DFT (PBEsol) predicts that In2Ga3AsBi4 [Imm2] (remark: metallic, and in good metals electrons carry most of the heat; the lattice part leaves out scattering by electrons, so may be too high) has a softest optical mode frequency at q = 0 (negative if unstable) of 21.37 cm-1, a directionally averaged lattice thermal conductivity κL at 300 K of 2.448 W/m-K and a directionally averaged lattice thermal conductivity at 300 K without isotope scattering of 2.452 W/m-K.

Experimentally, MnN (theta-MnN, tetragonally distorted NaCl type, I4/mmm) has an ordered moment of 3.3 μB (for Mn, 300 K, neutron powder diffraction). DFT (PBEsol) gives MnN [I4/mmm] a N(E) within ~0.4 eV of EF of 0.541 states/eV per atom and a max. atomic spin moment ms of 2.758 Bohr magnetons.

PET-MAD-S 1.6 (machine-learned potential) predicts that Rb2PbCd2Te4 [C2/m] has a cell volume per atom of 37.3 Å³/atom.

PET-MAD-S 1.6 (machine-learned potential) predicts that ordered In0.25Al0.75N [P3m1] (+3% strain applied along the [0001] axis) has a cell volume per atom of 11.8 Å³/atom.

PBEsol+D3(BJ) predicts that Cu2POF5 [Imm2] (remark: doubtful: it includes the strain energy of another functional's geometry) has a formation energy of -1.61 eV/atom.

MACE-MPA-0 (machine-learned potential) predicts that ReRuRhGe [F-43m] has a softest optical mode frequency at q = 0 (negative if unstable) of 54.75 cm-1.

r2SCAN meta-GGA predicts that BaCu2Al [R-3m] has an in-plane ρλ product of 10.58 10⁻¹⁶ Ω m² and a ρλ along the c-axis of 44.85 10⁻¹⁶ Ω m².

DFT (PBEsol) predicts that CdHg2ZnTe4 [P3m1] has a softest optical mode frequency at q = 0 (negative if unstable) of 18.57 cm-1.